[self-consistent phonons (a learned potential corrected by r2SCAN+rVV10, on DFT's structure as the potential relaxed it when warm)] sodium lithium praseodymium chloride Na₂LiPr₃Cl₁₂ (No. 143), temperature: 300: static frequency of the softest supercell mode at 300 K from SCPH with an r2SCAN-corrected MLIP = 34 1/cm, static-limit frequency of the lowest-lying mode that doubles the unit cell, from SCPH at 300 K with a machine-learned potential corrected to the r2SCAN level = 34 1/cm, static frequency of the lowest Γ-point optical phonon at 300 K from SCPH with an r2SCAN-corrected potential = 46 1/cm, static frequency of the lowest zone-center optical phonon, if polar, at 300 K (SCPH, r2SCAN-corrected potential) = 46 1/cm, SCPH anharmonicity parameter σ at T = 300 K with an interatomic potential corrected to the r2SCAN+rVV10 level = 0.38, vibrational contribution to the free energy at 300 K by SCPH with an interatomic potential corrected to the r2SCAN level = -27.3 meV per atom
[self-consistent phonons (a learned potential corrected by r2SCAN, on DFT's structure as the potential relaxed it when warm)] Ca₃SbN (No. 194), temperature: 300: static frequency of the softest supercell mode at 300 K from SCPH with an r2SCAN-corrected MLIP = 38 1/cm, static-limit frequency of the lowest-lying mode that doubles the unit cell, from SCPH at 300 K with a machine-learned potential corrected to the r2SCAN level = 38 1/cm, static frequency of the lowest Γ-point optical phonon at 300 K from SCPH with an r2SCAN-corrected potential = 46 1/cm, anharmonicity score σ^A at 300 K from SCPH using an r2SCAN-corrected MLIP = 0.21, volume at 300 K from SCPH with an r2SCAN-corrected machine-learned potential = 23.71 Å³/atom, vibrational contribution to the free energy at 300 K by SCPH with an interatomic potential corrected to the r2SCAN level = -8.0 meV per atom; vs measured: Ca3SbN (Pm-3m): volume = 22.87 Å³/atom (diffraction)
[self-consistent phonons (a learned potential corrected by r2SCAN, on DFT's structure as the potential relaxed it when warm)] spinel zinc gallate (No. 227), temperature: 300: static frequency of the softest supercell mode at 300 K from SCPH with an r2SCAN-corrected MLIP = 89 1/cm, static-limit frequency of the lowest-lying mode that doubles the unit cell, from SCPH at 300 K with a machine-learned potential corrected to the r2SCAN level = 89 1/cm, static frequency of the lowest Γ-point optical phonon at 300 K from SCPH with an r2SCAN-corrected potential = 130 1/cm, anharmonicity score σ^A at 300 K from SCPH using an r2SCAN-corrected MLIP = 0.23, volume at 300 K from SCPH with an r2SCAN-corrected machine-learned potential = 10.42 Å³/atom, vibrational contribution to the free energy at 300 K by SCPH with an interatomic potential corrected to the r2SCAN level = 46.6 meV per atom
[self-consistent phonons (a learned potential corrected by r2SCAN, on DFT's structure as the potential relaxed it when warm)] ZnMoN2 (P63/mmc), temperature: 300: static frequency of the softest supercell mode at 300 K from SCPH with an r2SCAN-corrected MLIP = 31 1/cm, static-limit frequency of the lowest-lying mode that doubles the unit cell, from SCPH at 300 K with a machine-learned potential corrected to the r2SCAN level = 31 1/cm, static frequency of the lowest Γ-point optical phonon at 300 K from SCPH with an r2SCAN-corrected potential = 49 1/cm, anharmonicity score σ^A at 300 K from SCPH using an r2SCAN-corrected MLIP = 0.16, volume at 300 K from SCPH with an r2SCAN-corrected machine-learned potential = 9.97 Å³/atom, vibrational contribution to the free energy at 300 K by SCPH with an interatomic potential corrected to the r2SCAN level = 46.6 meV per atom
[self-consistent phonons (a learned potential corrected by r2SCAN, on DFT's structure as the potential relaxed it when warm)] Ca₃SbP (No. 62), temperature: 300: static frequency of the softest supercell mode at 300 K from SCPH with an r2SCAN-corrected MLIP = 35 1/cm, static-limit frequency of the lowest-lying mode that doubles the unit cell, from SCPH at 300 K with a machine-learned potential corrected to the r2SCAN level = 35 1/cm, static frequency of the lowest Γ-point optical phonon at 300 K from SCPH with an r2SCAN-corrected potential = 44 1/cm, anharmonicity score σ^A at 300 K from SCPH using an r2SCAN-corrected MLIP = 0.23, volume at 300 K from SCPH with an r2SCAN-corrected machine-learned potential = 31.07 Å³/atom, vibrational contribution to the free energy at 300 K by SCPH with an interatomic potential corrected to the r2SCAN level = -29.9 meV per atom
[self-consistent phonons (a learned potential corrected by r2SCAN, on DFT's structure as the potential relaxed it when warm)] Nb₆Sr₃Si₄O₂₆ (No. 157), temperature: 300: static frequency of the softest supercell mode at 300 K from SCPH with an r2SCAN-corrected MLIP = 41 1/cm, static-limit frequency of the lowest-lying mode that doubles the unit cell, from SCPH at 300 K with a machine-learned potential corrected to the r2SCAN level = 41 1/cm, static frequency of the lowest Γ-point optical phonon at 300 K from SCPH with an r2SCAN-corrected potential = 53 1/cm, static frequency of the lowest zone-center optical phonon, if polar, at 300 K (SCPH, r2SCAN-corrected potential) = 53 1/cm, degree of anharmonicity at 300 K with zero-point vibrations included (SCPH, ML potential corrected to r2SCAN) = 0.24, volume at 300 K from SCPH with an r2SCAN-corrected machine-learned potential = 13.72 Å³/atom
[self-consistent phonons (a learned potential corrected by r2SCAN+rVV10, on DFT's structure as the potential relaxed it when warm)] CsCu3S2 (P-3m1), temperature: 300: static frequency of the softest supercell mode at 300 K from SCPH with an r2SCAN-corrected MLIP = 20 1/cm, static-limit frequency of the lowest-lying mode that doubles the unit cell, from SCPH at 300 K with a machine-learned potential corrected to the r2SCAN level = 25 1/cm, static frequency of the lowest Γ-point optical phonon at 300 K from SCPH with an r2SCAN-corrected potential = 63 1/cm, static frequency of the lowest zone-center optical phonon, if polar, at 300 K (SCPH, r2SCAN-corrected potential) = 63 1/cm, SCPH anharmonicity parameter σ at T = 300 K with an interatomic potential corrected to the r2SCAN+rVV10 level = 0.27, vibrational contribution to the free energy at 300 K by SCPH with an interatomic potential corrected to the r2SCAN level = -36.2 meV per atom
[self-consistent phonons (a learned potential corrected by r2SCAN, on DFT's structure as the potential relaxed it when warm)] Y2WSiO8 (I-4), temperature: 300: static frequency of the softest supercell mode at 300 K from SCPH with an r2SCAN-corrected MLIP = -19 1/cm, static-limit frequency of the lowest-lying mode that doubles the unit cell, from SCPH at 300 K with a machine-learned potential corrected to the r2SCAN level = -19 1/cm, static frequency of the lowest Γ-point optical phonon at 300 K from SCPH with an r2SCAN-corrected potential = 80 1/cm, static frequency of the lowest zone-center optical phonon, if polar, at 300 K (SCPH, r2SCAN-corrected potential) = 80 1/cm, anharmonicity score σ^A at 300 K from SCPH using an r2SCAN-corrected MLIP = 0.24, volume at 300 K from SCPH with an r2SCAN-corrected machine-learned potential = 11.73 Å³/atom